| formula | symmetry | case | functional | remark | result | experiment |
|---|---|---|---|---|---|---|
| BaAl₂SnO₆ | P2₁/c, No. 14 | P = 2.5 GPa | DFT (r2SCAN) | - | theoretical direct gap Eg,dir 3.842 eV | - |
| Nb3WC2N2 | P3m1 | - | SCAN | - | average volume per atom 11 Å³ per atom | - |
| Si₃GeSn₂ | P3m1, No. 156 | biaxial ε∥ = -3%, (0001) plane | DFT (r2SCAN) | - | εzz (z normal to the (0001) plane) 1.197 % | - |
| Co₂PtAl₃ | P4/mmm, No. 123 | - | SevenNet-l3i5 (machine-learned potential) | - | average volume per atom 13 Å³ per atom | - |
| Ti4SeTe7 | P3m1 | - | rev-vdW-DF2 | - | theoretical band gap 0.0 eV | - |
| HgInGa₄Se₈ | P-42m, No. 111 | biaxial ε∥ = +1%, (001) plane | WC | - | electronic DOS in a window of about ±0.4 eV centered on the Fermi energy 0.246 states/eV per atom | - |
| Hf2Co | I4/mcm | - | DFT-PBEsol | - | theoretical band gap 0.0 eV | Hf2Co (E9_3, Fd-3m): band gap = 0 eV (a metal, no gap) |
| CaSn₂Te₃ | P-3m1, No. 164 | biaxial ε∥ = -1%, (0001) plane | hybrid DFT (HSE06) | - | theoretical band gap 1.0 eV | - |
| CoAl₆Ge₂ | P-62m, No. 189 | P-62m ordered phase, 50% dissimilar pairs | DFT (r2SCAN) | - | average volume per atom 16 Å³ per atom | - |
| TiMoReS6 | P3m1 | - | LAK | - | net magnetization 0.1 μB/atom | - |
| Sc₄RhCu₂Ga | R-3m, No. 166 | - | vdW-DF3-opt2 | doubtful: it includes the strain energy of another functional's geometry | E_form -0.6 eV/atom | - |
| Ti4CoAg | P4/mmm | - | DFT (r2SCAN) | - | theoretical band gap 0.0 eV | - |
| Ti₈AgPdZn₂ | I4/mmm, No. 139 | +1% uniaxial strain parallel to [001] | HISS | - | electronic DOS in a window of about ±0.4 eV centered on the Fermi energy 0.388 states/eV per atom | - |
| MgZnO2 | R-3m | - | LDA+U | - | ΔE relative to Pmmn 0.59 meV atom⁻¹ | - |
| SrAu₂GaAl | I-4m2, No. 119 | - | hybrid DFT (HSE06) | - | theoretical band gap 0.0 eV | - |
| Ba2AgAu4Sb3 | P-4m2 | +0.75% uniaxial strain along [110] | MVS | - | theoretical band gap 0.0 eV | - |
| Ni2Co3RuSi4 | Pmm2 | - | SevenNet-0 (machine-learned potential) | - | average volume per atom 12 Å³ per atom | - |
| HfRuBr6 | P-31m | - | hybrid DFT (HSE06) | - | theoretical band gap 2.7 eV | - |
| zinc selenide (ZnSe) | P6₃mc, No. 186 | under uniaxial strain of -2.4% in the [11-20] direction, other dimensions fixed | DFT-PBEsol | - | strain energy 4.435 meV atom⁻¹; uniaxial tensile stress (negative in compression) -2.679 GPa | - |
| Pb₂SnZnTe₄ | R-3m, No. 166 | - | DFT (r2SCAN) | - | average volume per atom 31 Å³ per atom | - |
| silver thiophosphate (Ag₃PS₄) | P-43m, No. 215 | - | DFT-PBEsol | - | average volume per atom 21 Å³ per atom | Ag3PS4 (Pmn21): volume = 21.32 Å³/atom (diffraction) |
| Sc₂NiAl₃ | R-3m, No. 166 | - | hybrid DFT (HSE06) | - | softest optical mode frequency at q = 0 (negative if unstable) 134.4 1/cm | - |
| V3SnO8 | P2 | - | MACE-MPA-0 (machine-learned potential) | without LO-TO splitting | maximum zone-center phonon frequency (no LO-TO splitting) 697 1/cm | - |
| Y6Te2S | C2/m | - | DFT (r2SCAN) | - | theoretical band gap 0.0 eV | - |
| C1b NiMnSb | - | biaxial ε∥ = +1.5%, (001) plane | DFT (r2SCAN) | - | net magnetization 1.3 μB/atom | unstrained NiMnSb (half-Heusler, F-43m): saturation moment per atom = 1.3 μB (approximate value) |
| Pt8Cu | I4/mmm | - | SOGGA | - | average volume per atom 14 Å³ per atom | - |
| PbZn₄Se₅ | I4/mmm, No. 139 | - | MACE-MPA-0 (machine-learned potential) | - | softest optical mode frequency at q = 0 (negative if unstable) -93.45 1/cm | - |
| BaZnGe₂O₆ | R-3, No. 148 | - | hybrid DFT (HSE06) | - | K0 113 GPa | - |
| SrPbHgO₂Cl₂ | Cm, No. 8 | - | hybrid DFT (HSE06) | - | E_form -1.6 eV/atom | - |
| K₃CrO₈ | I-42m, No. 121 | - | DFT-PBEsol | - | unit-cell parameter a 6.681 angstrom; unit cell dimension c 7.562 angstrom; volumetric mass density 2.925 g/cm^3; mean distance to the closest neighbouring atom 1.783 angstrom | a = 6.705 Å (powder X-ray diffraction), density = 2.89 g/cm³ (tetragonal) |
| Hf₄Ti₂SiGe₃ | Amm2, No. 38 | under uniaxial strain of +2.4% in the [100] direction, other dimensions fixed | DFT-PBEsol | - | electronic DOS in a window of about ±0.2 eV centered on the Fermi energy 0.898 states/eV per atom; strain energy 7.058 meV atom⁻¹; uniaxial tensile stress (negative in compression) 5.224 GPa | - |
| Cr₃Mo₃Si₂ | R-3, No. 148 | -1% uniaxial strain parallel to [1-100] | DFT-PBEsol | - | electronic DOS in a window of about ±0.4 eV centered on the Fermi energy 0.614 states/eV per atom; strain energy 1.429 meV atom⁻¹; uniaxial tensile stress (negative in compression) -3.549 GPa | - |